DFT results

Formula & Space group & Case & Method & Remark & Volume per atom [Å^3/atom] & measured \\
\hline
P2 Pb1 Si1 & No. 122 & - & DFT (LDA) & - & 22 & - \\
S6 Ti1 V2 & No. 162 & - & rev-vdW-DF2 & - & 17 & - \\
Ca3PdGa3Ge2 & P-62m & +1% biaxial strain in the (0001) plane & PET-OMAD-S (machine-learned potential) & - & 20 & - \\
CdHgZn4Se6 & P3m1 & - & DFT-PBEsol & - & 24 & - \\
B2 Fe5 & No. 15 & - & DFT-r2SCAN & doubtful & 10 & - \\
Hg1 In1 La1 Te3 & No. 63 & - & DFT-r2SCAN & - & 35 & - \\
Cr1 Cs3 O8 & No. 121 & - & PET-OMat-S (machine-learned potential) & - & 19 & - \\
RuC (ruthenium carbide) & No. 71 & - & r²SCAN+SOC & - & 11 & - \\
S2 Se1 Y4 & No. 166 & - & rVV10 & - & 25 & - \\
SnGeSi4C4 & Cm & -1.2% biaxial strain in the (010) plane & PET-OMAD-S (machine-learned potential) & - & 13 & - \\
Nb2Sn3SSe9 & P3m1 & +4.5% biaxial strain in the (0001) plane & r²SCAN+rVV10 & - & 26 & - \\
UAuSb2 & P4/nmm & +3% biaxial strain in the (001) plane & DFT-PBEsol & - & 23 & - \\
Ba2 O8 Sr4 Ti1 & No. 139 & - & rigid-ion Morse (force field) & - & 18 & - \\
B3 magnesium telluride & - & -0.5% biaxial strain in the (110) plane & BLYP & - & 36 & unstrained MgTe (P63mc): volume = 33.00 Å³/atom (diffraction) \\
RbKMoCl4Br2 & C2 & - & MACE-MPA-0 (machine-learned potential) & - & 32 & - \\
tungsten bronze K$_{2}$LaNb$_{5}$O$_{15}$ & - & - & DFT-r2SCAN & - & 14 & - \\